Task: estimate the Boltzmann equation in the hybrid HSE06 result for LuMoO$_4$ [C2/c] (temperature: 300) (remark: without scattering by spins).
Answer: orientationally averaged κ$_{ph}$ at T = 300 K from the BTE with HSE06 force constants 5.25 W/(m K), κ$_L$ along the lowest-κ direction at 300 K (HSE06, BTE) 4.42 W/(m K) and max/min LTC anisotropy at 300 K (DFT-HSE06 + BTE) 1.31

Task: estimate the r2SCAN+DMFT at 600 K result for La4310 [Cmce].
Answer: relative change in resistivity for a tenfold reduction in the assumed scattering rate 17 %, κ$_e$(600 K) from paramagnetic DMFT 2.2 W/(m K) and DMFT power factor in the paramagnetic state at 600 K 1.0 μW/(cm K²)

Q: What does anisotropic Eliashberg theory in r2SCAN give for MgZr8 [Cmcm] (spin-orbit: if heavy)?
A: The anisotropic Migdal–Eliashberg critical temperature T$_c$ (r²SCAN, SOC-corrected where applicable) is 2.1 K.

Q: What does AMSET without the carriers' screening of phonons (r2SCAN's bands fitted to HSE06's, with spin-orbit coupling) give for ordered Mg$_{0.5}$Hg$_{0.5}$Se [I$\bar{4}$2d] (temperature: 300, bands: hse06, carriers: holes, doping: 19)?
A: The thermoelectric power from AMSET for 10¹⁹ holes/cm³ at 300 K is 346 uV/K, the AMSET-calculated p-type power factor maximized over carrier concentration at 300 K is 4.1 μW/(cm K²), the (S²σ)_max for hole doping along the highest-PF axis (AMSET, T = 300 K) is 4.3 μW/(cm K²), the ratio of the maximum p-type power factor along the best axis to the worst-axis power factor at the same carrier concentration (AMSET, 300 K) is 1.1 and the p-type zT_max at 300 K for an assumed κ$_{lat}$ is 0.11.

Q: What does r2SCAN meta-GGA give for K2CuP [Cmcm]?
A: The bulk modulus K is 26 GPa.

Q: What does r2SCAN meta-GGA give for Sm4IrTl [F-43m]?
A: The atomic volume is 28.1 Å^3/atom.

Task: estimate the r2SCAN+D4 result for ordered Hf$_{0.2}$Ti$_{0.8}$Se$_2$ [P$\bar{3}$m1].
Answer: net spin moment 0.00 Bohr magnetons per atom

When Cu2HgSnSe4 (I-42m) is measured, the volume is 24.25 Å³/atom (diffraction).
Q: What does r2SCAN meta-GGA give for stannite-type Cu$_2$HgSnSe$_4$?
A: The atomic volume is 24.7 Å^3/atom.

Q: What does HSE06 hybrid DFT give for CdZnGe2P4 [I-4]?
A: The calculated lowest direct bandgap is 1.91 eV.

Task: estimate the r2SCAN meta-GGA result for Mg2ZnBN3 [P63/mmc].
Answer: BTE-calculated LTC along the a axis at 300 K using r2SCAN 38.89 W/(m K), phonon thermal conductivity along b at 300 K from r²SCAN Boltzmann transport calculations 38.89 W/(m K), κ$_L$,c(300 K) from DFT (r2SCAN) + phonon BTE 17.55 W/(m K), Λ at κ$_{cum}$/κ$_L$ = 0.5 (r2SCAN phonon BTE, 300 K) 47.4 nm, κ$_L$ (avg., isotopically pure, 300 K, r2SCAN-BTE) 34.54 W/(m K) and four-phonon scattering rate of heat-carrying phonons normalized to their total rate at 300 K (Boltzmann equation, r2SCAN functional) 7.9 %

Q: What does r2SCAN meta-GGA give for Rh$_3$In [P6$_3$/mmc]?
A: The net spin moment is 0.00 Bohr magnetons per atom.

Task: estimate the r2SCAN+rVV10 result for Bi$_4$As$_3$S [Pm].
Answer: crystal density 8.40 g cm⁻³, ΔE vs. competing phases 72 meV per atom, E$_{coh}$ per atom 2.85 eV atom⁻¹ and DOS(E$_F$) 0.43 per eV per atom